r2SCAN meta-GGA gives Fe7B3 [P6_3mc, no. 186] a calculated VBM–CBM gap of 0.0 eV. r2SCAN+rVV10 gives TiOI [Pmmn, no. 59] a calculated VBM–CBM gap of 0.0 eV. GW (G0W0 from HSE06) predicts that KSi [I-43m, no. 217] (start: HSE06) has a calculated VBM–CBM gap of 2.6 eV. r2SCAN+rVV10 predicts that NaPd2AlO6 [C2, no. 5] has a calculated VBM–CBM gap of 2.4 eV. HSE06 hybrid DFT predicts that KSiON [Pca21] has a calculated VBM–CBM gap of 5.6 eV. r2SCAN meta-GGA predicts that Rb4BaS3 [Imm2, no. 44] (spin-restricted) has a calculated VBM–CBM gap of 2.4 eV. As measured, LaPO4 (P21/c) has a band gap of 8.7 eV. HSE06 hybrid DFT gives rhabdophane-type LaPO4 a calculated VBM–CBM gap of 7.0 eV. DFT (PBE) gives LaCu2SbS4 [P21] a calculated VBM–CBM gap of 1.3 eV. HSE06 hybrid DFT predicts that NaTaS3 [Cmcm, no. 63] has a calculated VBM–CBM gap of 0.5 eV. r2SCAN+rVV10 predicts that Cs3Cr2H3F6 [Cm, no. 8] has a calculated VBM–CBM gap of 3.0 eV. r2SCAN meta-GGA predicts that Ba3TaSe5 [P6_3/mcm, no. 193] has a calculated VBM–CBM gap of 0.0 eV. Measurements on URhAl (P-62m) find a band gap of 0 eV (a metal, no gap). r2SCAN meta-GGA gives URhAl [P-62m, no. 189] a calculated VBM–CBM gap of 0.0 eV. HSE06 hybrid DFT predicts that K2PtCl4 [P4/mmm] has a calculated VBM–CBM gap of 3.3 eV. HSE06 hybrid DFT gives FrRbI2 [R-3m, no. 166] a calculated VBM–CBM gap of 4.7 eV. DFT (PBE) predicts that Li7MgSi2 [P2_1/m, no. 11] has a calculated VBM–CBM gap of 0.0 eV. HSE06 hybrid DFT predicts that NaTlF4 [I41/amd] has a calculated VBM–CBM gap of 4.1 eV. r2SCAN+rVV10 predicts that half-Heusler FeZrTe has a calculated VBM–CBM gap of 1.4 eV. As measured, AgO (P21/c) has a band gap of 1.0 eV (lower end of a quoted experimental range). r2SCANh gives monoclinic AgO a calculated VBM–CBM gap of 0.8 eV. HSE06 hybrid DFT gives Fr2NaAcCl6 [Fm-3m, no. 225] a calculated VBM–CBM gap of 6.1 eV. HSE06 hybrid DFT predicts that AgZnAs [F-43m, no. 216] has a calculated VBM–CBM gap of 0.0 eV. r2SCAN meta-GGA predicts that Cs2Zn3N2S [Cc, no. 9] has a calculated VBM–CBM gap of 0.4 eV. r2SCAN+rVV10 gives BaAg2Te2 [Pnma, no. 62] a calculated VBM–CBM gap of 1.1 eV. Measurements on Rb2SnCl6 (Fm-3m) find an optical gap of 4.42 eV (powder, diffuse reflectance). HSEsol predicts that vacancy-ordered double perovskite Rb2SnCl6 [Fm-3m, no. 225] has a calculated VBM–CBM gap of 4.0 eV. r2SCAN meta-GGA gives Te3O8 [C2, no. 5] a calculated VBM–CBM gap of 2.1 eV.